Hf2GeSn (No. 156) by DFT-PBE → formation energy per atom 0.29 eV/atom
La2Mn2O3Se2 (No. 139) by MACE-MPA-0 (machine-learned potential) → volume 18.7 Å3/atom
InAg3O2 (Cmce) by DFT-PBEsol → frequency of the lowest Γ-point optical mode (negative values denote imaginary frequencies) -37.17 1/cm
VWN2Se2 (No. 123), under biaxial strain of +1.5% in the (001) plane by PBE+D3(BJ) → (001) out-of-plane strain -0.694 %
Si2GeSn (Pmm2), +3% uniaxial strain along [001] by PBE0 → theoretical smallest valence-to-conduction band gap at the same k-point 1.597 eV
3C-SiC, under biaxial strain of +1% in the (111) plane, other dimensions fixed by DFT-PBEsol (remark: without LO-TO splitting) → highest phonon wavenumber at q = 0 (without LO–TO splitting) 777 1/cm; vs experiment: unstrained SiC (3C (zinc blende), F-43m): highest zone-centre phonon 797.5 cm⁻¹ (292 K, FTIR reflectance)
CsNbO3 (No. 160) by DFT-PBE (remark: doubtful) → direction-averaged hole mass mh (harmonic mean) 2.439 mₑ
WMo3O12, atomically thin sheet by revPBE (remark: doubtful) → work function φ 7.83 eV
In7P6As (No. 8) by r²SCAN+D3(BJ)-ATM → direction-averaged hole mass mh (harmonic mean) 0.154 mₑ
HgS (No. 186), under biaxial strain of -0.5% in the (10-10) plane by SevenNet-l3i5+D3(BJ) (machine-learned potential) → volume 26.0 Å3/atom; vs experiment: unstrained HgS (F-43m): volume 25.05 Å³/atom (diffraction)
GaB3P4 (No. 215) by PBE+D3(BJ) (remark: without LO-TO splitting) → highest phonon wavenumber at q = 0 (without LO–TO splitting) 711 1/cm
InGaPAs (No. 156), under biaxial strain of -2.4% in the (0001) plane by GFN1-xTB (tight binding) → volume 23.6 Å3/atom
PdPt3Ni4Si8 (No. 6) by DFT-PBE → DOS near EF (about ±0.4 eV) 0.299 states/eV per atom
WC-type TaN, uniaxially strained by +0.8% along [1-100] by MACE-MPA-0 (machine-learned potential) (remark: without LO-TO splitting) → highest phonon wavenumber at q = 0 (without LO–TO splitting) 441 1/cm
rutile-type CrO2 by PBEsol+U → theoretical band gap 0.00 eV
CsCl-type CsAu by DFT-PBE → direction-averaged hole mass mh (harmonic mean) 0.232 mₑ